Calculations on EuMnO₃ (space group Pnma) with r²SCAN (remark: the magnetic order is undecided) yield a largest atomic moment of 6.27 μB, a magnetisation of 0.59 T, a size of the spin polarisation at Fermi level of 77 % and a lead of parallel spins over the best other order of -4 meV per magnetic atom. Calculations on zinc blende MnTe with r2SCAN+rVV10 yield a largest atomic moment of 4.34 μB, a magnetisation of 0.00 T and a lead of parallel spins over the best other order of -110 meV per magnetic atom. Measurements on MnTe (NiAs type, P63/mmc) find an ordered moment of 5 μB (for Mn). Calculations on Ba₃CoO₅ (space group I4/mcm) with r2SCAN+U yield a largest atomic moment of 2.95 μB, a magnetisation of 0.00 T and a lead of parallel spins over the best other order of -1 meV per magnetic atom. Calculations on Nb₄FeP (space group I422) with r²SCAN yield a largest atomic moment of 1.84 μB, a magnetisation of 0.00 T, a size of the spin polarisation at Fermi level of 0.00 % and a lead of parallel spins over the best other order of -47 meV per magnetic atom. With r²SCAN, we obtain for MnFe4Ge6 (space group C2) (remark: the magnetic order is undecided) a largest atomic moment of 4.19 μB, a magnetisation of 0.23 T, a size of the spin polarisation at Fermi level of 20 % and a lead of parallel spins over the best other order of -54.2 meV per magnetic atom. With HSE06, we obtain for NiInO₃ (space group Pnma) a largest atomic moment of 0.94 μB, a magnetisation of 0.00 T and a lead of parallel spins over the best other order of -4 meV per magnetic atom. With r2SCAN+U, we obtain for spinel Fe₂GeO₄ a largest atomic moment of 3.48 μB, a magnetisation of 0.00 T and a lead of parallel spins over the best other order of -3 meV per magnetic atom. In the lab, Fe2GeO4 (Fd-3m) shows an ordered moment of 4.05 μB (for Fe, 1.8 K, neutron powder diffraction). With r²SCAN, we obtain for KNiH₃ (space group P6₃/mmc) a largest atomic moment of 0.79 μB, a magnetisation of 0.00 T and a lead of parallel spins over the best other order of -101 meV per magnetic atom. Calculations on ZrCuSiAs-type LaMnAsO with r²SCAN yield a largest atomic moment of 3.91 μB, a magnetisation of 0.00 T and a lead of parallel spins over the best other order of -475 meV per magnetic atom. Experiment gives it an ordered moment of 3.34 μB (ZrCuSiAs type, for Mn, G-type antiferromagnetic, approximate value). With r2SCAN+U, we obtain for ordered Mg₀.₅Zn₀.₅Fe₂O₄ (space group R3m) a largest atomic moment of 3.96 μB, a magnetisation of 0.78 T and a lead of parallel spins over the best other order of -132 meV per magnetic atom. Measurements on Mg0.5Zn0.5Fe2O4 (alloy, Fd-3m) find a saturation magnetisation of 0.35 T (ceramic). Calculations on Na₃Cu₂FeO₆ (space group C2/m) with r2SCAN+U yield a largest atomic moment of 4.01 μB, a magnetisation of 0.00 T and a lead of parallel spins over the best other order of -2 meV per magnetic atom. Calculations on paramelaconite (Cu₄O₃) with r²SCAN yield a largest atomic moment of 0.57 μB, a magnetisation of 0.00 T and a lead of parallel spins over the best other order of -30 meV per magnetic atom. In the lab, Cu4O3 (I41/amd) shows an ordered moment of 0.46 μB (single crystal, for Cu, single-crystal neutron diffraction). With r²SCAN, we obtain for FeCoSi₂ (space group P2₁) a largest atomic moment of 0.74 μB, a magnetisation of 0.28 T, a size of the spin polarisation at Fermi level of 43 % and a lead of parallel spins over the best other order of 24 meV per magnetic atom. Calculations on Lu₂BeSi (space group P2₁/m) with r²SCAN yield a largest atomic moment of 0.08 μB, a magnetisation of 0.07 T, a size of the spin polarisation at Fermi level of 14 % and a lead of parallel spins over the best other order of 7 meV per magnetic atom. With r²SCAN, we obtain for ordered Zr₀.₅Ti₀.₅Co (space group Fm3̄m) a largest atomic moment of 1.47 μB, a magnetisation of 0.36 T, a size of the spin polarisation at Fermi level of 54 % and a lead of parallel spins over the best other order of 22 meV per magnetic atom. Calculations on ordered MnSb₀.₇₅As₀.₂₅ (space group P6̄m2) with r²SCAN yield a largest atomic moment of 3.91 μB, a magnetisation of 1.06 T, a size of the spin polarisation at Fermi level of 8 % and a lead of parallel spins over the best other order of 11 meV per magnetic atom.